Calculated properties

Formula & Symmetry & Functional & Result & experiment \\
\hline
BaGeSe$_3$ & C2/m & r²SCAN+rVV10 & C44 15.9 GPa; C55 19.1 GPa; C66 5.0 GPa; C15 5.5 GPa; C25 -1.0 GPa; C35 7.5 GPa & - \\
ReTc & P-6m2 & DFT-r2SCAN & ε$_2$ at 3 eV excluding the intraband (Drude) term 29; ε$_2$ at 5 eV excluding the intraband (Drude) term 18 & - \\
Sm7VO4Se8 & Pbam & DFT-r2SCAN & mean atomic volume 22.1 Å^3/atom & volume = 21.67 Å³/atom (diffraction) \\
HfTaMo$_6$ & Amm2 & DFT-r2SCAN & 450 nm reflectance 58 %; 550 nm reflectance 60 %; 633 nm reflectance 59 %; 650 nm reflectance 60 % & - \\